With HSE06, we obtain for a two-dimensional (2D) nanosheet of W2S3Se (+0.5% in-plane uniaxial strain perpendicular to the shortest lattice vector) a computed smallest direct gap of 2.422 eV. With LDA, we obtain for ZnHfTa2O8 (P2, monoclinic) a computed smallest direct gap of 3.584 eV. Calculations on PdBr2 (C2/c, monoclinic) (under +1.2% shear between [001] and [010]) with GLLB-SC yield a computed smallest direct gap of 1.719 eV. With r2SCAN, we obtain for BaSnHf2O6 (Pmm2, orthorhombic) ((001)-plane biaxial strain: +1.6%) a computed smallest direct gap of 3.463 eV. With r2SCAN, we obtain for InAlO3 (R-3, rhombohedral) a computed smallest direct gap of 3.537 eV. With HSE06@PBE, we obtain for BaAl2SnO6 (R32, rhombohedral) a computed smallest direct gap of 1.822 eV. Calculations on Li2TaNbO6 (R3) (at 2 GPa) with PBEsol0 yield a computed smallest direct gap of 5.816 eV. With PBE0, we obtain for GaVO4 (I-4m2, tetragonal) a computed smallest direct gap of 2.506 eV. Calculations on Si2CN4 (Aea2) (+2.4% biaxial strain in the (001) plane, other dimensions held) with PBEsol yield a computed smallest direct gap of 4.312 eV. With SCAN, we obtain for a sheet of SnSSe (+1% biaxial strain in its plane) a computed smallest direct gap of 1.711 eV. With PBEsol, we obtain for Zn2SnO4 (Pbam, orthorhombic) (under biaxial strain of +1% in the (001) plane, other dimensions fixed) a computed smallest direct gap of 1.103 eV. With HSE06, we obtain for WCrO6 (Pm, monoclinic) a computed smallest direct gap of 3.815 eV. With PBE, we obtain for InGa3Al2N6 (Cm, monoclinic) ((001)-plane biaxial strain: +2%) a computed smallest direct gap of 1.583 eV. Calculations on TiGeSi2O8 (Immm, orthorhombic) ((100)-plane biaxial strain: +2%) with HSE06 yield a computed smallest direct gap of 3.482 eV. In the lab, unstrained NaNbO3 (Pbcm) shows a smallest direct gap of 4.45 eV (295 K, spectroscopic ellipsometry). Calculations on NaNbO3 (Amm2, orthorhombic) (uniaxially strained by -3% along [010], zero transverse strain) with HSE06@PBE yield a computed smallest direct gap of 4.695 eV. Calculations on Cs2TeCl3Br3 (R3m, rhombohedral) with LDA yield a computed smallest direct gap of 2.432 eV.